DFT results

rVV10 gives C5H3I2N (space group Fmm2) (at 2 GPa) a computed band gap Eg of 2.42 eV. MACE-MPA-0 (machine-learned potential) predicts that yttrium manganese carbide (YMn2C2) (space group I4/mmm) has a compression modulus of 158 GPa. evGW0@r2SCAN predicts that B-Ta2O5 (space group C2/c) has a computed band gap Eg of 4.94 eV. In the lab, Ta2O5 (phase not stated) shows a band gap of 4.0 eV (n-type). MS2 gives cesium sodium sulfide (Cs3NaS4) (space group Immm) a harmonic mean of the directional hole effective masses of 1.390 mₑ. HSE06 predicts that intermetallic LaSc4Ga5 (space group P4/mmm) (remark: doubtful: it includes the strain energy of another functional's geometry) has a formation enthalpy of -0.63 eV/atom. HSE06+D3 predicts that C22H17N (space group C2) (at 3 GPa) has a cell volume per atom of 8.2 Å3/atom. In the lab, C22H17N (C2) at ambient pressure shows a volume of 9.67 Å³/atom (133 K, diffraction). MACE-MPA-0 (machine-learned potential) gives manganese palladium nickel antimonide (Mn2PdNiSb2) (space group R3m) (-1% (0001) biaxial strain) a total energy per atom referenced to zero strain of 1.770 meV per atom and a mean in-plane stress σ∥ (positive = tensile) of -1.547 GPa. MACE-MPA-0 (machine-learned potential) predicts that silver gold oxide (Ag3Au3O4) (space group R-3m) (+2.4% uniaxial deformation along [0001]) has a total energy per atom referenced to zero strain of 1.392 meV per atom and an applied uniaxial stress (σ > 0 for tension) of 1.037 GPa. r2SCAN gives intermetallic CoAu3Ni3 (space group Imm2) a total magnetic moment per atom of 0.51 μB/atom. LDA predicts that intermetallic Ca2HfNb3Ir4 (space group C222) (at 4 GPa) has an average DOS within approximately ±0.2 eV of the Fermi level of 0.386 states/eV per atom. PET-MAD-S 1.6 (machine-learned potential) gives InSbTe3 (space group Cmm2) (remark: doubtful: it includes the strain energy of another functional's geometry) a formation enthalpy of -0.26 eV/atom. PET-OMat-S (machine-learned potential) predicts that Sr2La2CuW2O12 (space group R-3m) has a lowest zone-center optical phonon frequency (negative if imaginary) of -220.4 cm-1.